DFT results

With DFT (PBEsol), we obtain for CrMoPt$_{6}$ intermetallic (P$\bar{6}$m2, No. 187) a θ$_{D}$ from the mean sound velocity of 305.0 K.
Calculations on RhInCu$_{2}$ intermetallic (Pmm2, No. 25) (with the lattice vectors of RhAgCu$_{2}$) with DFT (PBEsol) yield a θ$_{D}$ from the mean sound velocity of 352.8 K.
With r2SCAN meta-GGA, we obtain for Ag$_{7}$Ga intermetallic (Fmmm, No. 69) a θ$_{D}$ from the mean sound velocity of 199.5 K.
With DFT (PBEsol), we obtain for YGeSi (Cmcm, No. 63) a θ$_{D}$ from the mean sound velocity of 388.2 K.
With PET-OMAD-S (machine-learned potential), we obtain for La$_{4}$Y$_{2}$Ge$_{3}$Se$_{3}$ (P$\bar{1}$, No. 2) a θ$_{D}$ from the mean sound velocity of 217.7 K.
Calculations on Au3Ag6In2 (C2/m) with r2SCAN meta-GGA yield a θ$_{D}$ from the mean sound velocity of 176.0 K.
With r2SCAN meta-GGA, we obtain for In$_{8}$Bi$_{2}$AsP$_{3}$ (Pm, No. 6) a θ$_{D}$ from the mean sound velocity of 201.7 K.
With r2SCAN meta-GGA, we obtain for ZnAu intermetallic (P4/mmm, No. 123) (with the lattice vectors of TaAu) a θ$_{D}$ from the mean sound velocity of 115.1 K.
With PBE0, we obtain for SrO$_{6}$Br$_{2}$ (C2/c, No. 15) a θ$_{D}$ from the mean sound velocity of 268.3 K.
With GAM, we obtain for wurtzite-derived Mg$_{2}$PN$_{3}$ a θ$_{D}$ from the mean sound velocity of 820.6 K.
With DFT (PBEsol), we obtain for the magnesium copper aluminum sulfide Mg$_{2}$CuAlS$_{4}$ (I$\bar{4}$2m, No. 121) a θ$_{D}$ from the mean sound velocity of 359.2 K.
With r2SCAN meta-GGA, we obtain for TiNb5Ga2C2 (Amm2) (on the lattice of Zr5TiGa2C2) a θ$_{D}$ from the mean sound velocity of 387.3 K.
Calculations on TaNbIr$_{10}$ intermetallic (C2/m, No. 12) with DFT (PBEsol) yield a θ$_{D}$ from the mean sound velocity of 438.1 K.
With PET-MAD-S 1.6 (machine-learned potential), we obtain for the lanthanum gallium telluride La$_{2}$GaTe (R$\bar{3}$m, No. 166) a θ$_{D}$ from the mean sound velocity of 189.4 K.
Calculations on V$_{2}$In intermetallic (Cmcm, No. 63) with DFT-LDA yield a θ$_{D}$ from the mean sound velocity of 388.3 K.
With HSE06 hybrid DFT, we obtain for SrAsP$_{2}$ (P$\bar{1}$, No. 2) a θ$_{D}$ from the mean sound velocity of 302.6 K.
Calculations on Pb$_{2}$BO$_{3}$Br (P321, No. 150) with DFT (PBEsol) yield a θ$_{D}$ from the mean sound velocity of 186.8 K.
With r2SCAN meta-GGA, we obtain for TiNi$_{2}$Au intermetallic (P4/mmm, No. 123) a θ$_{D}$ from the mean sound velocity of 336.4 K.
Calculations on Sc2S2Te (Immm) with DFT (PBEsol) yield a θ$_{D}$ from the mean sound velocity of 329.5 K.
With DFT (PBEsol), we obtain for the barium zirconium oxide BaZrO$_{3}$ (I4/mcm, No. 140) (remark: doubtful: two programs disagree under PBEsol) a θ$_{D}$ from the mean sound velocity of 480.0 K. Experimentally, BaZrO3 (Pm-3m) has a Debye temperature of 544 K (from elastic constants, ultrasonic pulse echo).
With r2SCAN meta-GGA, we obtain for the magnesium silver zinc telluride MgAgZn$_{2}$Te$_{4}$ (Ama2, No. 40) a θ$_{D}$ from the mean sound velocity of 165.6 K.
With DFT (PBEsol), we obtain for Fe$_{2}$Al$_{3}$ intermetallic (I4/mmm, No. 139) a θ$_{D}$ from the mean sound velocity of 642.3 K.
With DFT (PBEsol), we obtain for MgHgSeTe (Pmm2, No. 25) a θ$_{D}$ from the mean sound velocity of 161.6 K.
Calculations on Y4AsC2Se (P2/m) with DFT (PBEsol) yield a θ$_{D}$ from the mean sound velocity of 389.5 K.